First-principles data

crystal & space group & system & functional & remark & result & measured \\
\hline
In5GaP2As4 & P1 & Zn substituting for In (site 1 of 5), 1 in 10 & PBE & - & unit-cell parameter a 4.209 angstrom; lattice constant b 7.346 angstrom; cell length c 11.26 angstrom; mean dopant–neighbour distance over the 4 closest atoms 2.457 angstrom; relative change in mean atomic volume -2.532 % & - \\
Bi$_2$O$_2$Se(101) surface & I4/mmm, tetragonal & 7.4 Å thick & PW91 & - & EA 2.8 eV & - \\
CoNiAs$_2$ & Pmma, orthorhombic & - & PBE & - & heat of formation -0.3 eV atom⁻¹ & - \\
alpha-Bi(11-20) surface & - & 4.6 Å thick & LDA & - & work function φ 4.1 eV & Bi (A7, R-3m): work function 4.36 eV (photoelectric) \\
Pt$_2$SSe$_3$ & P3m1, trigonal & antimony replacing sulfur, 1/4 substitution & LDA & doubtful: it includes the strain energy of another functional's geometry & substitutional energy 0.2 eV & - \\
Ga3AlN2P2 & Cm & (010) surface, 7.0 Å film & r²SCAN & - & surface energy 0.9 J m-2 & - \\
Al$_2$CO(11-20) surface & P-6m2, hexagonal & 8.6 Å thick & PBEsol & - & ionisation energy 5.2 eV & - \\
InGaAlSb$_3$ & P3m1, trigonal & neutral vacant antimony site (next to 3 Al and 1 Ga), 24-atom host supercell, chemical potentials taken from the elemental phases & PBEsol & - & formation energy E$_f$ 3.0 eV & - \\
Ca$_3$Ag$_3$P$_2$As(10-10) surface & P-62m, hexagonal & 18.1 Å thick & HSE06 & doubtful: the step to a band edge, which was taken from another method's bands, may not hold here & theoretical electronic band gap 0.0 eV & - \\
PbGeC$_2$ & P3m1, trigonal & neutral vacant lead site (site 1 of 2), simulation box of 32 atoms & RPBE & doubtful: the moment doesn't fit the electron count, so bands are partly filled on this k-mesh & net μ$_{spin}$ per cell 0.857 μB; largest atomic spin magnetic moment 0.132 μB & - \\
L12 ScPd3 & Pm-3m & neutral Pd-on-Sc antisite, 32-atom cell, Pd-rich & PET-OMat-S (machine-learned potential) & - & formation energy E$_f$ -0.1 eV & - \\
Cs2AgInCl6 double perovskite & Fm-3m & - & PET-OMat-S (machine-learned potential) & - & heat of formation -1.6 eV atom⁻¹ & - \\
HfSiO$_4$(110) surface & I4$_1$/amd, tetragonal & 11.6 Å thick & PBEsol & - & theoretical electronic band gap 4.6 eV & bulk HfSiO4 (amorphous): band gap 6.0 eV \\
TiNiSi & F-43m, cubic & - & PBE & - & electron effective mass 0.89 m_0 & - \\
zinc blende AlSb & - & - & PBE+D3(BJ) & - & mean atomic volume 29 Å³/atom & volume 28.86 Å³/atom (diffraction) \\
FeGa & Pm-3m, cubic & - & r²SCAN & - & DOS within ~0.2 eV of E$_F$ 0.993 states/eV per atom; mean carrier speed at the Fermi energy 3.636 10⁵ m/s; degree of spin polarisation around E$_F$ -72.78 %; largest atomic spin magnetic moment 2.421 μB & - \\
Si$_9$C(100) surface & Imm2, orthorhombic & 3.7 Å thick & LDA & - & ionisation energy 5.3 eV & - \\
TiSi & - & (010)-cut slab, about 8 Å thick, with zirconium in place of the outermost titanium & PBE & - & DOS within ~0.2 eV of E$_F$ 0.732 states/eV per atom & - \\
GeBi$_2$Sb$_2$Te$_7$ & P3m1, trigonal & neutral vacant tellurium site (site 5 of 7), 36-atom host supercell, chemical potentials taken from the elemental phases & LDA & - & formation energy E$_f$ 2.1 eV & - \\
BVCGe & R3m, rhombohedral & free-standing 2D crystal, number of layers: 2 & LDA & - & theoretical electronic band gap 0.0 eV & - \\
normal spinel Zn$_2$SnO$_4$ & - & - & PBE & - & mean atomic volume 12 Å³/atom & - \\
CdZnS$_2$ & P-4m2, tetragonal & neutral cadmium on the sulfur site, simulation box of 32 atoms & r²SCAN & - & average outward displacement of the defect's nearest neighbors 0.125 angstrom; largest host-atom relaxation distance 0.656 angstrom & - \\
In6P5Sb & Pm & Zn substituting for In (site 6 of 6), 1 in 12 & PBE & - & substitutional energy 0.3 eV & - \\
TiNb2TaC4 & P2/m & neutral Ti-on-Ta antisite, 32-atom cell, from the pure elements & PBEsol & - & formation energy E$_f$ -0.6 eV & - \\